DFT results

formula & symmetry & case & method & remark & computed band gap [eV] & lab value \\
\hline
Sn₄S₅Se₃ & P3m1, trigonal & +1.6% (0001) biaxial strain & HSE06@PBE & - & 1.27 & unstrained SnS1.25Se0.75 (alloy, P-3m1): optical gap = 1.71 eV (300 K, piezoreflectance) \\
spinel Y₂CdS₄ & - & under biaxial strain of +3% in the (001) plane, other dimensions fixed & DFT-PBEsol & - & 0.99 & - \\
LiV2O4 & Fd-3m & -4.5% uniaxial strain along [001], other dimensions held & SCAN & - & 0.00 & - \\
Nb₃B₄ & Immm, orthorhombic & -3% (001) biaxial strain & PW91 & - & 0.00 & unstrained Nb3B4 (Immm): band gap = 0 eV (metallic, no gap) \\
Ge2BiSb3Te8 & Cm & - & HSE06@PBE & doubtful: the step to a band edge, which was taken from another method's bands, may not hold here & 0.38 & - \\
BaBrI & P3m1, trigonal & - & SCAN & - & 4.26 & BaBrI (Pnma): band gap = 5.58 eV (measured exciton peak) \\
Sn3Ge3N8 & Pm & - & DFT-PBEsol & - & 0.77 & - \\
Na₂AlInSi₄O₁₂ & C2, monoclinic & +1.2% (001) biaxial strain & mBJ & - & 6.28 & - \\
TaRuCN & R3m, rhombohedral & in the unit cell of TaTiCN & DFT-PBE & - & 0.37 & - \\
LiC & Immm, orthorhombic & - & HSE06@PBE & - & 4.57 & - \\
SnSiO₄ & P2₁, monoclinic & -1% (010) biaxial strain & PBE0@PBE & doubtful: the step to a band edge, which was taken from another method's bands, may not hold here & 5.00 & - \\
NbWS₄ & P6̄m2, hexagonal & +1.12% shear deformation between [11̄00] and [112̄0] & GFN1-xTB (tight binding) & - & 0.00 & - \\
SrAl₂HfO₆ & P4/mmm, tetragonal & under 3 GPa pressure & DFT-PBE & - & 2.16 & - \\
hexagonal-diamond Ge & P6₃/mmc, hexagonal & -1% (0001) biaxial strain & DFT-HSE06 & doubtful: the step to a band edge, which was taken from another method's bands, may not hold here & 0.00 & - \\
HfPtS₂Se₂ & Pm, monoclinic & - & GW (G0W0 from PBE) & - & 1.11 & - \\
HFeO2 & P-1 & - & r2SCANh & - & 2.50 & - \\
Pt₈GeSi₇ & Pm, monoclinic & +4.5% shear deformation between [100] and [001] & WC & - & 0.00 & - \\
MnFe₂Co & C2/m, monoclinic & [100] axis strained by -3.6%, remaining dimensions unchanged & DFT (LDA) & - & 0.00 & - \\
GaAl₂P₃ & Cm, monoclinic & - & PBE+D3 & - & 1.71 & - \\
anatase-type SnO₂ & - & [110] axis strained by -3%, remaining dimensions unchanged & mBJ & - & 3.82 & unstrained SnO2 (P42/mnm): band gap = 3.59 eV \\
In₄PAs₃ & Pc, monoclinic & - & optB88-vdW & - & 0.00 & - \\
Pb₂SnTiO₆ & P4/mmm, tetragonal & - & SCAN & - & 2.19 & - \\
InSbSe2Te & - & sheet, on the lattice of BiSbSe2Te & DFT (LDA) & - & 0.00 & - \\
Al & Im3̄m, cubic & - & revPBE+D3(BJ) & - & 0.00 & Al (phase not stated): band gap = 0 eV (a metal, no gap) \\